Computed values

Q: What does MACE-MPA-0 (machine-learned potential) give for Zr6Zn7 in R-3m (remark: without LO-TO splitting)?
A: The highest-frequency Γ mode without LO–TO splitting is 183 cm^-1.

Q: What does Stillinger-Weber (force field) give for CdZn<sub>4</sub>S<sub>2</sub>Se<sub>3</sub> in Imm2 (remark: without LO-TO splitting)?
A: The highest-frequency Γ mode without LO–TO splitting is 438 cm^-1.

Task: estimate the MACE-MPA-0 (machine-learned potential) result for ScPbIO<sub>6</sub> in P312 (remark: without LO-TO splitting).
Answer: highest-frequency Γ mode without LO–TO splitting 663 cm^-1

Task: estimate the MACE-MPA-0 (machine-learned potential) result for Ni<sub>2</sub>Cu<sub>3</sub>Pt<sub>3</sub>Al<sub>2</sub> in Pm (remark: without LO-TO splitting).
Answer: highest-frequency Γ mode without LO–TO splitting 429 cm^-1

Task: estimate the MACE-MPA-0 (machine-learned potential) result for CaLa2CoO6 in R-3 (remark: without LO-TO splitting).
Answer: highest-frequency Γ mode without LO–TO splitting 503 cm^-1

Q: What does r2SCAN+D3(BJ) give for CS<sub>14</sub> in R-3m (under 6 GPa) (remark: without LO-TO splitting)?
A: The highest-frequency Γ mode without LO–TO splitting is 1555 cm^-1.

Q: What does PET-MAD-S 1.6 (machine-learned potential) give for KMgIrCl<sub>6</sub> in P312 (remark: without LO-TO splitting)?
A: The highest-frequency Γ mode without LO–TO splitting is 317 cm^-1.

In the lab, unstrained Y2O3 (Ia-3) shows a highest zone-centre phonon of 592 cm⁻¹ (powder, Raman).
Q: What does r²SCAN give for Y<sub>2</sub>O<sub>3</sub> in Pbca (in the unit cell of In<sub>2</sub>O<sub>3</sub>) (remark: without LO-TO splitting)?
A: The highest-frequency Γ mode without LO–TO splitting is 703 cm^-1.

Q: What does SevenNet-0 (machine-learned potential) give for Hf<sub>4</sub>MgN<sub>2</sub>O in P-6m2 (remark: without LO-TO splitting)?
A: The highest-frequency Γ mode without LO–TO splitting is 441 cm^-1.

Task: estimate the PET-OMat-S (machine-learned potential) result for Ag<sub>2</sub>CuSn in P3m1 (remark: without LO-TO splitting).
Answer: highest-frequency Γ mode without LO–TO splitting 180 cm^-1

Q: What does rVV10 give for SiHBr<sub>3</sub> in P6<sub>3</sub> (under 8 GPa) (remark: without LO-TO splitting)?
A: The highest-frequency Γ mode without LO–TO splitting is 2324 cm^-1.

Q: What does PET-OMat-S (machine-learned potential) give for HfV<sub>3</sub>Cd<sub>2</sub>C<sub>2</sub> in P3m1 (remark: without LO-TO splitting)?
A: The highest-frequency Γ mode without LO–TO splitting is 657 cm^-1.

Task: estimate the PET-OMat-S (machine-learned potential) result for RuCu<sub>3</sub>Ti<sub>5</sub> in I-4m2 (remark: without LO-TO splitting).
Answer: highest-frequency Γ mode without LO–TO splitting 301 cm^-1

Task: estimate the HSE06 result for V7Ru in Im-3m (remark: without LO-TO splitting).
Answer: highest-frequency Γ mode without LO–TO splitting 295 cm^-1

Task: estimate the PBEsol result for La<sub>2</sub>RhCuB<sub>2</sub>N<sub>2</sub> in P-4m2 (remark: without LO-TO splitting).
Answer: highest-frequency Γ mode without LO–TO splitting 1020 cm^-1

Task: estimate the SevenNet-0 (machine-learned potential) result for ULi$_{2}$Te$_{3}$ in C2/m (remark: without LO-TO splitting).
Answer: highest-frequency Γ mode without LO–TO splitting 212 cm^-1

Task: estimate the MACE-MPA-0 (machine-learned potential) result for BaSrGa4O8 in P1 (remark: without LO-TO splitting).
Answer: highest-frequency Γ mode without LO–TO splitting 728 cm^-1

Q: What does PET-OMAD-S (machine-learned potential) give for LuY<sub>5</sub>Bi<sub>6</sub> in C2/m (remark: without LO-TO splitting)?
A: The highest-frequency Γ mode without LO–TO splitting is 159 cm^-1.

Task: estimate the MACE-MPA-0 (machine-learned potential) result for CsAg2AuS2 in C2/c (remark: without LO-TO splitting).
Answer: highest-frequency Γ mode without LO–TO splitting 356 cm^-1

Task: estimate the PET-OMAD-S (machine-learned potential) result for ZnInGeN<sub>3</sub> in Cc (remark: without LO-TO splitting).
Answer: highest-frequency Γ mode without LO–TO splitting 721 cm^-1

Task: estimate the PBEsol result for CoWAs2 in P63/mmc (remark: without LO-TO splitting).
Answer: highest-frequency Γ mode without LO–TO splitting 275 cm^-1

Q: What does SG4 give for BeMg<sub>3</sub>S<sub>2</sub>Te<sub>2</sub> in R3m (remark: without LO-TO splitting)?
A: The highest-frequency Γ mode without LO–TO splitting is 575 cm^-1.

Q: What does r²SCAN give for Mg<sub>2</sub>In<sub>6</sub>N in Fm-3m (remark: without LO-TO splitting)?
A: The highest-frequency Γ mode without LO–TO splitting is 181 cm^-1.

Q: What does PET-OMat-S (machine-learned potential) give for Ti4CoCu3 in Pmm2 (remark: without LO-TO splitting)?
A: The highest-frequency Γ mode without LO–TO splitting is 265 cm^-1.

Task: estimate the PBEsol result for Hg7O3Cl2 in Pbcm (+2% biaxial strain in the (001) plane, other dimensions held) (remark: without LO-TO splitting).
Answer: highest-frequency Γ mode without LO–TO splitting 545 cm^-1

Task: estimate the PET-MAD-S 1.6 (machine-learned potential) result for Li2KICl2 in I-42m (remark: without LO-TO splitting).
Answer: highest-frequency Γ mode without LO–TO splitting 385 cm^-1

Q: What does PBEsol give for Cd2Zn4SeTe5 in P3m1 (remark: without LO-TO splitting)?
A: The highest-frequency Γ mode without LO–TO splitting is 219 cm^-1.

Q: What does SevenNet-0 (machine-learned potential) give for Ir<sub>2</sub>Si in P-62m (remark: without LO-TO splitting)?
A: The highest-frequency Γ mode without LO–TO splitting is 383 cm^-1.

Q: What does PBEsol give for ordered ZnS<sub>0.25</sub>Te<sub>0.75</sub> in P3m1 (remark: without LO-TO splitting)?
A: The highest-frequency Γ mode without LO–TO splitting is 306 cm^-1.

Task: estimate the PBEsol result for Sc<sub>2</sub>Pd<sub>2</sub>Sn in P4/mbm (remark: without LO-TO splitting).
Answer: highest-frequency Γ mode without LO–TO splitting 242 cm^-1

Task: estimate the PBEsol result for ScAgCd<sub>2</sub> in Fm-3m (remark: without LO-TO splitting).
Answer: highest-frequency Γ mode without LO–TO splitting 213 cm^-1

Q: What does SevenNet-0+D3(BJ) (machine-learned potential) give for C7H4BrNS in P21 (remark: without LO-TO splitting)?
A: The highest-frequency Γ mode without LO–TO splitting is 3233 cm^-1.